PBE+D3 predicts that inyoite (CaB3O3(OH)5·4H2O) has a volume of 8.2 Å³ per atom.

BLYP predicts that Ni3(BO3)2 [Pnnm] has a volume of 9.7 Å³ per atom. Measurements on it find a volume of 9.07 Å³/atom (diffraction).

B3LYP gives Mn7SiO12 [I41/acd] a volume of 10.7 Å³ per atom. In the lab, it shows a volume of 10.19 Å³/atom (diffraction).

RPBE predicts that fluorite cadmium fluoride [Fm-3m, no. 225] has a volume of 14.4 Å³ per atom. Experiment gives it a volume of 13.03 Å³/atom (diffraction).

optB86b-vdW gives neodymium aluminum germanide (NdAlGe) [I4_1md, no. 109] a volume of 22.0 Å³ per atom.

hybrid DFT (HSE06) predicts that SnP2S6 [R3, no. 146] has a volume of 26.1 Å³ per atom.

revPBE gives rock-salt niobium carbide a volume of 11.4 Å³ per atom. As measured, NbC (Fm-3m) has a volume of 11.16 Å³/atom (diffraction).

DFT (PBE) gives cubic copper nitride a volume of 14.0 Å³ per atom. When it is measured, the volume is 13.87 Å³/atom (diffraction).

r²SCAN+rVV10 gives B2 RhSc a volume of 16.4 Å³ per atom. When it is measured, the volume is 16.45 Å³/atom (diffraction).

RPBE predicts that magnesium nickel carbide (MgNi3C) [Pm-3m, no. 221] has a volume of 11.4 Å³ per atom.

HSE06+D3 gives alpha-copper(I) azide a volume of 13.2 Å³ per atom.

revTPSS gives B1 lanthanum monosulfide a volume of 25.2 Å³ per atom. When it is measured, the volume is 24.24 Å³/atom (diffraction).

revTPSS gives C14 Laves phase Fe2Ta a volume of 12.6 Å³ per atom.

optB86b-vdW predicts that geikielite (magnesium titanate) has a volume of 10.3 Å³ per atom. In the lab, it shows a volume of 10.25 Å³/atom (diffraction).

optB86b-vdW gives antifluorite magnesium plumbide a volume of 26.9 Å³ per atom. Measurements on it find a volume of 26.38 Å³/atom (293 K, diffraction).

DFT (PBE) predicts that L21 GaFeCo2 has a volume of 11.7 Å³ per atom. Experimentally, it has a volume of 11.80 Å³/atom (diffraction).

DFT (PBE) predicts that chalcopyrite copper gallium sulfide has a volume of 19.2 Å³ per atom. Experiment gives it a volume of 18.75 Å³/atom (diffraction).

PBE0 predicts that thallium lead telluride (Tl4PbTe3) [I4/mcm, no. 140] has a volume of 33.4 Å³ per atom. In the lab, it shows a volume of 31.96 Å³/atom (diffraction).

BEEF-vdW predicts that Tl2TeBr6 [P4/mnc, no. 128] has a volume of 38.3 Å³ per atom. In the lab, it shows a volume of 33.10 Å³/atom (diffraction).

BLYP gives sodium beta-alumina (NaAl11O17) a volume of 11.1 Å³ per atom. In the lab, it shows a volume of 10.53 Å³/atom (diffraction).

revPBE+D3 gives CuFeS2 [I-42d] (remark: D3 may have made this false) a volume of 16.8 Å³ per atom. Measurements on CuFeS2 (I-42d) find a volume of 18.22 Å³/atom (diffraction).

DFT (r2SCAN) predicts that C15 Rh2Sm has a volume of 18.0 Å³ per atom. Experimentally, Rh2Sm (Fd-3m) has a volume of 17.86 Å³/atom (diffraction).

r²SCAN+D4 gives nickel silicide (Ni31Si12) [P321, no. 150] a volume of 10.6 Å³ per atom. In the lab, Ni31Si12 (P321) shows a volume of 11.01 Å³/atom (diffraction).

hybrid DFT (HSE06) gives zinc-blende ZnS [F-43m] a volume of 20.0 Å³ per atom. Measurements on ZnS (F-43m) find a volume of 20.51 Å³/atom (diffraction).